Simulation summary

Q: What does PBE0@PBE give for a sheet of beta-GaSe (P63/mmc) (2 layers)?
A: The computed smallest direct gap is 2.961 eV.
In the lab, bulk GaSe (P63/mmc) shows a smallest direct gap of 1.97 eV (powder, diffuse reflectance).